First-principles data

Calculations on TaPt$_2$(110) surface in I4/mmm (d$_{slab}$ = 7.2 Å) with HSE03+SOC yield a work function of 4.9 eV. With HSE06, we obtain for YSc$_5$P$_6$ in C2/m (remark: doubtful: it includes the strain energy of another functional's geometry) a formation energy of -1.7 eV/atom. Calculations on Ti substituting for In in chalcopyrite AgInS2 in I-42d (1 in 10) with HSE06 yield a calculated gap between filled and empty levels of 1.218 eV, a net spin moment of the cell of 1 μB and a largest spin moment on one atom of 0.851 μB. In the lab, Fe (Im-3m) shows an ordered moment of 2.2 μB (for Fe, neutron scattering). Calculations on ferrite (iron) with PBEsol yield a density of states within about 0.4 eV of the Fermi level of 0.915 states/eV per atom, a spin polarisation near the Fermi level of 36.50 % and a largest spin moment on one atom of 2.187 μB.